DFT results

With BLYP, we obtain for TiFeTe4 in P2/m (remark: not the ground state) a net magnetization of 0.14 μ_B/atom. Calculations on InLaNb2O7 in I-4m2, no. 119 with DFT-r2SCAN yield a volume per atom of 16.1 Å³/atom. Calculations on Ba4Ti3O10 in Cmce, no. 64 (-2.25% uniaxial strain along [010], other dimensions held) with DFT-PBEsol yield an average distance from each atom to its closest neighbor of 2.148 Å, a smallest first-neighbour distance of barium of 2.733 Å and a maximum distance from Ba to its first-shell neighbors of 2.827 Å. With DFT (LDA), we obtain for CaCd2 in P6/mmm a density of states within about 0.4 eV of the Fermi energy of 0.544 states/eV per atom. With DFT (LDA), we obtain for LaAs3O8 in Cm (remark: doubtful: it includes the strain energy of another functional's geometry) a formation enthalpy of -1.82 eV atom⁻¹. With DFT-r2SCAN, we obtain for TiSiO4 in C2/m (+3% uniaxial strain along [010]) an a-axis length of 9.481 Å, a b-axis lattice constant of 3.812 Å, a unit-cell edge length c of 7.245 Å, a density ρ of 3.824 g cm⁻³, an average distance from each atom to its closest neighbor of 1.804 Å and a smallest first-neighbour distance of titanium of 1.901 Å. With DFT-PBEsol, we obtain for ordered VTa0.5Nb0.5O4 in Imm2, no. 44 (spins alternating (001) planes) a calculated band-gap energy of 0.00 eV. With PBEsol+D3(BJ), we obtain for romarchite (SnO) (remark: without LO-TO splitting) a highest Γ-point phonon frequency of 478 cm-1. Calculations on HP3-SiS2 with GW (G₀W₀@PBE) yield a calculated band-gap energy of 4.14 eV. Calculations on BaCaTi2O6 in P4/mmm (+0.5% uniaxial strain along [110]) with DFT-PBEsol yield an E(ε) − E(0) of 0.218 meV atom⁻¹ and a uniaxial stress σ (positive in tension) of 1.421 GPa. Calculations on HfZr3O8 in Pmm2 (-3% biaxial strain in the (001) plane) with HSE06@PBE yield a calculated band-gap energy of 6.31 eV. Calculations on Hf2ZrSe6 in P-3m1, no. 164 (+1.6% biaxial strain in the (0001) plane, other dimensions held) with rev-vdW-DF2 yield a calculated lowest direct bandgap of 1.058 eV. With PET-MAD-S 1.6 (machine-learned potential), we obtain for SiIn in P63mc, no. 186 a volume per atom of 26.8 Å³/atom. With MACE-MPA-0+D3(BJ) (machine-learned potential), we obtain for ordered Sn0.125Si0.875C in Cm, no. 8 an incompressibility of 211 GPa. With DFT-PBEsol, we obtain for CdZn3S4 in P3m1 a calculated lowest direct bandgap of 1.378 eV. Measurements on Cd0.25Zn0.75S (alloy, P63mc) find a band gap of 3.2 eV (film, optical absorption). With DFT-r2SCAN, we obtain for cubic perovskite KZnF3 in Pm-3m, no. 221 a volume per atom of 13.3 Å³/atom. Measurements on it find a volume of 13.29 Å³/atom (diffraction). With MACE-MPA-0 (machine-learned potential), we obtain for TiSiC2 in R3m, no. 160 (-0.8% uniaxial strain along [11-20]) a volume per atom of 11.8 Å³/atom. With PBE0@PBE, we obtain for demicheleite-(I) (BiSI) (-1.5% uniaxial strain along [010]) a calculated lowest direct bandgap of 3.147 eV. When unstrained BiSI (Pnma) is measured, the smallest direct gap is 1.63 eV (room-temperature photoluminescence peak). With DFT-PBE, we obtain for ordered Ba0.5Ca0.5ReH9 in P-3m1, no. 164 (+3.6% uniaxial strain along [0001]) a mean transverse normal strain of -1.009 %. Calculations on CuMnO2 in P-1, no. 2 (+1.2% biaxial strain in the (100) plane) with vdW-DF-cx yield a volume per atom of 11.3 Å³/atom. As measured, unstrained CuMnO2 (C2/m) has a volume of 11.38 Å³/atom (diffraction). Calculations on Pd3AuInSn in P3m1 with DFT-PBE yield an a-axis length of 4.619 Å, a unit-cell edge length c of 5.719 Å, a density ρ of 11.78 g cm⁻³ and an average distance from each atom to its closest neighbor of 2.751 Å. Calculations on HfPdS4 in P2/m, no. 10 with rev-vdW-DF2 yield a formation enthalpy of -0.96 eV atom⁻¹. Calculations on ordered Sc0.75Al0.25N in Cmmm, no. 65 (-1% uniaxial strain along [001]) with DFT-PBE yield an E(ε) − E(0) of 1.298 meV atom⁻¹ and a uniaxial stress σ (positive in tension) of -3.892 GPa. With RPBE, we obtain for a sheet of WSSe (remark: doubtful) a conduction band minimum below the vacuum level of 4.22 eV. Calculations on Ti3P-type Ta3Si (-1.6% uniaxial strain along [001]) with PET-OMAD-S (machine-learned potential) yield a volume per atom of 16.5 Å³/atom. Calculations on PtPdSi2 in P21/m, no. 11 (-3% biaxial strain in the (010) plane) with PET-OMat-S (machine-learned potential) (remark: without LO-TO splitting) yield a highest Γ-point phonon frequency of 396 cm-1. With DFT-PBE, we obtain for TaNbW2 in C2/c a density of states within about 0.4 eV of the Fermi energy of 0.718 states/eV per atom and a total energy minus that of the C2/m configuration in which 44% of pairs are unlike of -0.725 meV atom⁻¹. With DFT-PBEsol, we obtain for Pt3Pd2Ni3Si4 in Pm, no. 6 (remark: doubtful: it includes the strain energy of another functional's geometry) a formation enthalpy of -0.65 eV atom⁻¹. With GW (G₀W₀@PBE), we obtain for AgCl in P63mc, no. 186 a calculated lowest direct bandgap of 2.527 eV. Experimentally, AgCl (Fm-3m) has a smallest direct gap of 5.15 eV. With SevenNet-0 (machine-learned potential), we obtain for Ni6BSi2 in P-62m a volume per atom of 10.3 Å³/atom. As measured, it has a volume of 10.38 Å³/atom (diffraction). Calculations on hexagonal Co2Ge (at 2 GPa) with DFT-PBE yield a calculated band-gap energy of 0.00 eV. Experiment gives Co2Ge (hexagonal, P63/mmc) at ambient pressure a band gap of 0 eV (metallic, no gap). With SevenNet-l3i5 (machine-learned potential), we obtain for In2Ga3N5 in C2 a formation enthalpy of -0.25 eV atom⁻¹.